Formula & Symmetry & Case & Theory & Remark & Result & observed \\
\hline
amorphous oxide of In and Ga in the atomic ratio 1:5 & - & Ga atom (bonded to 4 O; 3.83 Å from the defect) at an O vacancy holding one H (charge +1; as H on metal; the missing O was bonded to 3 Ga; nearest metals Ga at 2.0 Å, Ga at 2.2 Å, Ga at 2.7 Å, Ga at 3.0 Å and Ga at 3.3 Å) & DFT (r2SCAN) & not checked against measurements; a learned potential made the glass; includes a lasting rearrangement of the glass; without the cell's charged background, about 0.2 eV higher per unit of positive charge; with the core hole its sign may differ & initial-state contribution to the Ga 1s binding energy shift from the average over Ga atoms in the defect-free film -0.05 eV; initial-state contribution to the Ga 1s binding energy shift, referenced to the same atom with no defect present -0.16 eV & - \\
thermal atomic layer deposition of Mo on Mo(110) from MoF5 and N2H4, with MoF5 dosed first & - & doses: 10 Pa for 2 s then 100 Pa for 10 s, with 5 s purges & a mean-field microkinetic model on rev-vdW-DF2 (worse than guessing on published processes) & this model missed its lab check; saturation is unsure, as dense layers rebuild the surface; no growth of Mo, with solid MoN favoured; that may be false, as this functional puts deposition too far uphill & net areal density of Mo atoms added per cycle at 200 °C 0.00 atoms/nm²; net areal density of Mo atoms added per cycle at 300 °C 0.00 atoms/nm²; net areal density of Mo atoms added per cycle at 400 °C 0.00 atoms/nm² & - \\
Pt2Al & Pnma, no. 62 & - & r²SCAN+rVV10//rev-vdW-DF2 & - & E_form -0.89 eV per atom & Pt2Al (Pmma): formation enthalpy -264 kJ/mol (quoted from the de Boer 1988 and Pretorius 1991 compilations) \\
amorphous SiO2 with 4.1 OH per 100 Å² of surface & - & 2,2,6,6-tetramethyl-3,5-heptanedione (enol) adsorbed, in-plane cell area 1.45 nm², pressure of the gas 10 Pa & transition-state theory on optB88-vdW//r²SCAN+rVV10 & not checked against measurements; one patch of a glass that a learned potential made; the slab has a lower form & base-10 logarithm of the equilibrium fractional coverage of the intact adsorbate at 250 °C, without reactions -0.8 & - \\
polar orthorhombic (Pca21) Hf0.5Zr0.5O2 with In on 6.25% of the cation sites and Ta on 6.25% of the cation sites & - & stress-free, one quasi-random Hf14Zr14In2Ta2O64 cell & DFT (LDA) & not checked against measurements & Hill-averaged bulk modulus 225 GPa; polycrystalline shear modulus in the Hill approximation 111 GPa & - \\
gaseous SiCl(NH2)2 & - & name: diamidochlorosilicon & ωB97M-V//ωB97X-D3(BJ) & - & Si 3p contribution to the orbital from which the electron is removed in vertical ionisation 35 %; Si 3s contribution to the orbital from which the electron is removed in vertical ionisation 23 %; N 2p contribution to the orbital from which the electron is removed in vertical ionisation 18 %; Cl 3p contribution to the orbital from which the electron is removed in vertical ionisation 12 %; proportion of the orbital losing an electron on vertical ionization that is not described by the free atoms' occupied shells 5 %; rms radius of the orbital vacated by ionization without geometry relaxation 1.8 Å & - \\
amorphous oxide of Ga and Zn in the atomic ratio 5:1 & - & Ga atom (bonded to 4 O; 3.63 Å from the defect) at an O vacancy holding two H (charge 0; as two H on metals; the missing O was bonded to 2 Ga and 2 Zn; nearest metals Zn at 1.8 Å, Ga at 2.0 Å, Ga at 2.1 Å, Zn at 2.3 Å and Ga at 3.3 Å) & HSE06 on r²SCAN geometries & such values missed their lab check; a learned potential made the glass; the sign means little, as η is near 1 & gallium-71 quadrupolar coupling C_Q -12.5 MHz & - \\
non-crystalline In–Ga–Zn oxide with [In]:[Ga]:[Zn] = 1:4:1 & - & O atom (bonded to 3 Ga; 3.71 Å from the defect) at interstitial H (charge -1; as a hydroxyl; nearest metals Ga at 2.4 Å, Zn at 2.5 Å, Zn at 2.5 Å, Ga at 2.8 Å and In at 3.0 Å) & DFT (r2SCAN) & not checked against measurements; a learned potential made the glass; it may ionize in a larger cell; metals trap two of the electrons, and in HSE06 such forms are almost never as stable as charge +1; without the cell's charged background, about 0.2 eV higher per unit of positive charge; with the core hole its sign may differ & initial-state contribution to the O 1s binding energy shift from the average over O atoms in the defect-free film 0.24 eV; initial-state contribution to the O 1s binding energy shift, referenced to the same atom with no defect present 0.04 eV & - \\
gaseous SiCl2(NCMe) & - & name: (acetonitrile)dichlorosilicon & ωB97M-V//ωB97X-D3(BJ) & - & Si 3s contribution to the orbital from which the electron is removed in vertical ionisation 34 %; Cl 3p contribution to the orbital from which the electron is removed in vertical ionisation 32 %; Si 3p contribution to the orbital from which the electron is removed in vertical ionisation 28 %; rms radius of the orbital vacated by ionization without geometry relaxation 1.9 Å & - \\
wurtzite AlN & P63mc & Mo on Al's site, charge +3, no free-carrier scattering, 1e20 defects/cm³ & r²SCAN + T-matrix and Boltzmann transport & this method missed its lab check on dopants that give free carriers; the defect's scattering is probably a little low & 300 K lattice thermal conductivity k⊥c 123 W m-1 K-1; κph(300 K) along c 115 W m-1 K-1 & - \\
Si(100)-(2×1) passivated with one H per dimer atom (two per dimer) & - & etch step (*Ge)2(*SiH)SiF + HF(g) + H2O(g) → (*Ge)(*SiH)SiF2 + *GeH + H2O(g) (HF breaking the Si-Ge back bond, with H2O as the proton's relay; Ge in place of two of the site's Si neighbours), periodic surface cell, 1.18 nm² in area & r²SCAN+rVV10 & the saddle covers only a later part of the step & zero-point correction to the activation barrier from the adsorbed state -0.10 eV; ZPE correction to the transition-state energy (vs. separated reactants) 0.08 eV & - \\
gaseous MoCpH & - & name: (cyclopentadienyl)hydridomolybdenum & B2GP-PLYP-D3(BJ)//ωB97X-D3(BJ) & not checked against measurements & negative-ion vertical detachment energy 1.08 eV & - \\
hydroxylated anatase TiO2 (001) facet with 4.7 singly coordinated OH groups per nm² & - & C atom (in C6H6N; bonded to H and 2 C; one of 5 alike) of the adsorbed product of the step OH* + aniline → NHPh* + H2O, adsorption density 0.78 nm⁻² & r²SCAN ΔSCF on r²SCAN+rVV10 geometries & the real surface's full reconstruction is left out; the product may have lower forms & C 1s XPS binding energy referred to the vacuum level of the surface before adsorption and calibrated to a single measured peak 289.25 eV & - \\
dissociative ionization of gaseous PFCl2 into PCl2 + F⁺ + 2 e⁻ by electron impact & - & - & ωB97M-V//ωB97X-D3(BJ) & not checked against measurements & reaction threshold energy from thermochemistry at 0 K 22.49 eV & - \\
amorphous InGaZnO4 of low density (5.24 g/cm³) & - & Ga atom (bonded to 4 O at 1.82 to 1.88 Å), defect-free, quenched sample 4 & HSE06 on r²SCAN geometries & such values missed their lab check; a learned potential made the glass & gallium-71 quadrupolar coupling C_Q 15.1 MHz & - \\
Sc adatom on free-standing bicrystalline graphene with a pentagon-heptagon tilt boundary, θ = 21.8° & - & - & rev-vdW-DF2 on r²SCAN+rVV10 geometries & not checked against measurements & energy barrier for passing through the monolayer from the landing site 5.67 eV & - \\
the gas-phase reaction GaMe2Cl + NH3 → GaMe2(NH2) + HCl & - & - & r²SCAN-D4//PBE0-D3(BJ) & not checked against measurements & ΔH_298K for the reaction 87.5 kJ mol⁻¹ & - \\
P + Ta system (two neutral atoms in free space) & - & lowest state found, referenced to the free atoms & scalar-relativistic r²SCAN & not checked against measurements; lacks spin-orbit coupling, which matters here & potential energy of interaction with the atoms 0.9 Å apart 191.3 eV; potential energy of interaction with the atoms 1 Å apart 120.2 eV; potential energy of interaction with the atoms 1.1 Å apart 75.87 eV; potential energy of interaction with the atoms 1.2 Å apart 48.00 eV; potential energy of interaction with the atoms 1.3 Å apart 30.00 eV; potential energy of interaction with the atoms 1.4 Å apart 18.36 eV & - \\
wurtzite Al0.75Sc0.25N with substitutional Be on 12.5% of cations, charge-compensated by N vacancies on 4.17% of the N sublattice & - & zero stress, one Al30Sc12Be6N46 special quasirandom structure (SQS), single-domain & hybrid DFT (HSE06) & not checked against measurements; functionals disagree widely & piezoelectric stress constant e33 -0.20 C m⁻² & - \\
interstitial F at the coincidence interface of Si-terminated CoSi2(111) with Ru(0001) & - & one solute atom per 0.86 nm², matched at 7:13 surface cells, rotated by 5.2°, Ru strained by 2% and 2% & DFT-PBEsol & not checked against measurements; an idealized interface, with no sites tried inside the Ru & E_seg at the most stable site, relative to a bulk CoSi2 interstitial site (negative = bound) -1.13 eV & - \\
pristine Rh(111) & - & C atom (bonded to 2 H, C and S) of intact adsorbed BuSH, adsorption density 1.01 nm⁻² & r²SCAN+rVV10 & at best metastable, as a reacted form is lower & carbon–hydrogen bond length 1.09 Å; internuclear distance of the carbon-carbon bond 1.51 Å; carbon–sulfur bond length 1.86 Å; height z (z = 0 at the top heavy atom of the adsorbate-free surface) 3.4 Å & - \\
beta-Si3N4 & P63/m & Mg on Si's site next to a vacancy of N, on the N site with 3 Si neighbours at a mean 1.73 Å, net spin 0 μB at charge +1 and 1 μB at charge 0 & HSE06 + one-dimensional multiphonon theory & one charge is never the lowest (negative U); other routes probably dominate; such values missed their lab check badly, and real capture can be far faster & hole capture cross section by direct multiphonon emission at room temperature for the defect in charge state 0 2.3e-16 cm²; hole capture cross section by direct multiphonon emission at 150 K for the defect in charge state 0 3.7e-16 cm²; hole capture cross section by direct multiphonon emission at 450 K for the defect in charge state 0 1.7e-16 cm²; direct multiphonon rate coefficient for hole capture at room temperature into the defect with initial charge q = 0 2.7e-09 cm³/s; activation energy of the hole capture cross section near 300 K for charge state 0 -0.02 eV & - \\
a free-standing (-111) film of 5 cation layers cut from monoclinic (P21/c) Hf0.5Zr0.5O2 & - & Hf and Zr in alternate planes, with 4 H2O taken up on each face per 44 Å² cell & r²SCAN+rVV10 & not checked against measurements; some molecules are loosely bound and turn easily; sensitive to the arrangement of H & average M–O_3c bond length at the higher-vacuum-level surface 2.13 Å; mean QTAIM charge of O coordinated by 3 cations at the surface with the higher vacuum level -1.32 e; average M–O_4c bond length at the higher-vacuum-level surface 2.18 Å; mean QTAIM charge of O coordinated by 4 cations at the surface with the higher vacuum level -1.35 e; average bond length d of OH with 1 cation neighbor on the higher-vacuum-level side 2.17 Å; average partial charge (Bader) on OH attached to 1 cation on the face where the vacuum level is higher -0.70 e & - \\
reaction RuCp2* → Ru(Cp)* + (Cp)* on Ru(0001) precovered with 7.5 H per nm² & - & slab area 1.59 × 10⁻¹⁴ cm² per cell & optB88-vdW//rev-vdW-DF2 & the same calculation in rev-vdW-DF2 missed its lab check on clean surfaces' barriers; DFT didn't follow the whole path; the clean surface's value is doubtful & ΔEa,app (covered − clean), with gas-phase reference states 0.33 eV & - \\
gas-phase dissociative ionization e⁻ + SnCl(OEt) → Sn(OEt)⁺ + Cl + 2 e⁻ & - & - & ωB97M-V//ωB97X-D3(BJ) & not checked against measurements & reaction threshold energy from thermochemistry at 0 K 10.54 eV & - \\
V + Cu system (two neutral atoms in free space) & - & lowest unrestricted SCF solution located & scalar-relativistic r²SCAN & - & ⟨S**2⟩ at r = 0.5 Å 2.01; ⟨S**2⟩ at r = 0.6 Å 6.03; ⟨S**2⟩ at r = 0.7 Å 6.03; ⟨S**2⟩ at r = 0.8 Å 6.03; ⟨S**2⟩ at r = 0.9 Å 6.03; ⟨S**2⟩ at r = 1 Å 6.02 & - \\
baddeleyite (ZrO2) & - & Ag substitutional on Zr (AgZr) & hybrid DFT (HSE06) & less sure for a partly filled d or f shell; the host's gap may be too narrow & (-1/-2) thermodynamic transition level above the valence band edge 2.06 eV; (-1/-2) thermodynamic transition level below the conduction band edge 3.20 eV; (-2/-3) thermodynamic transition level above the valence band edge 2.81 eV; (-2/-3) thermodynamic transition level below the conduction band edge 2.46 eV & - \\
amorphous In-Ga-Zn oxide (In:Ga:Zn = 1:2:1) & - & O atom (bonded to 1 In and 2 Ga; 3.81 Å from the defect) at interstitial H (charge +1; as a hydroxyl; nearest metals Zn at 2.4 Å, Ga at 2.4 Å, In at 2.4 Å, Ga at 2.8 Å and In at 2.8 Å) & DFT (r2SCAN) & not checked against measurements; a learned potential made the glass; without the cell's charged background, about 0.2 eV higher per unit of positive charge; with the core hole its sign may differ & initial-state contribution to the O 1s binding energy shift from the average over O atoms in the defect-free film 0.38 eV; initial-state contribution to the O 1s binding energy shift, referenced to the same atom with no defect present 0.05 eV & - \\
gaseous Al(NH2)2 & - & name: diamidoaluminium & binary-encounter-Bethe (BEB) theory on Hartree-Fock orbitals with an ωB97M-V threshold & not checked against measurements & 8 eV total electron ionisation (EI) cross-section 0.0863 Å²; 10 eV total electron ionisation (EI) cross-section 0.500 Å²; 12 eV total electron ionisation (EI) cross-section 1.14 Å²; 15 eV total electron ionisation (EI) cross-section 2.17 Å²; 20 eV total electron ionisation (EI) cross-section 3.94 Å²; 30 eV total electron ionisation (EI) cross-section 6.33 Å² & - \\
polar orthorhombic (Pca21) HfO2 with In on 18.8% of the cation sites and compensating vacancies on 4.69% of the O sites & - & stress-free, one quasi-random Hf26In6O61 cell & hybrid DFT (HSE06) & not checked against measurements; the polar phase is strongly distorted & calculated Eg (counting any defect levels) 4.53 eV & - \\
P atom adsorbed on the Ni/Si-terminated (111) surface of NiSi & - & - & optB88-vdW//rev-vdW-DF2 & the same calculation in rev-vdW-DF2 missed its lab check & ΔEf [PH3(g)/H2(g) reference] -1.15 eV & - \\
gas-phase ion-pair formation e⁻ + ZrCpH2 → ZrH2⁺ + Cp⁻ + e⁻ & - & - & r²SCAN-D4//ωB97X-D3(BJ) & not checked against measurements & reaction threshold energy from thermochemistry at 0 K 9.92 eV & - \\